DFT results

CdZn4Se5 (I-4m2) / GW (G0W0 from r²SCAN) / theoretical VBM–CBM gap 2.4 eV; vs measured: Cd0.2Zn0.8Se (alloy, zincblende, F-43m): band gap 2.37 eV (film, 300 K, spectroscopic ellipsometry)
ordered KI0.25Br0.75 (Pm-3m, No. 221) / HSE06 / theoretical VBM–CBM gap 5.4 eV
CoF6Pt (R-3, No. 148) / GW (G0W0 from r²SCAN) / theoretical VBM–CBM gap 3.1 eV
Cs3GaSe3 (P21/c, No. 14) / HSE06 / theoretical VBM–CBM gap 3.3 eV
GeN2Sr (C2/c, No. 15) / r²SCAN / theoretical VBM–CBM gap 2.9 eV
CdIn2Na (Cmcm, No. 63) / r²SCAN / theoretical VBM–CBM gap 0.0 eV
GaO5SrW (C2/c, No. 15) / r²SCAN+U / theoretical VBM–CBM gap 1.4 eV
Ca2N4PaPu (P2/m, No. 10) / r²SCAN / theoretical VBM–CBM gap 0.0 eV
AgLaO2 (P63/mmc, No. 194) / HSE06 / theoretical VBM–CBM gap 4.2 eV
CrO4Rh (P21/c, No. 14) / HSE06 / theoretical VBM–CBM gap 0.0 eV
ordered Ba0.8Sr0.2S (Immm, No. 71) / HSE06 / theoretical VBM–CBM gap 3.1 eV
Fe3IrO12Sr4 (P4/m, No. 83) / HSE06 / theoretical VBM–CBM gap 1.2 eV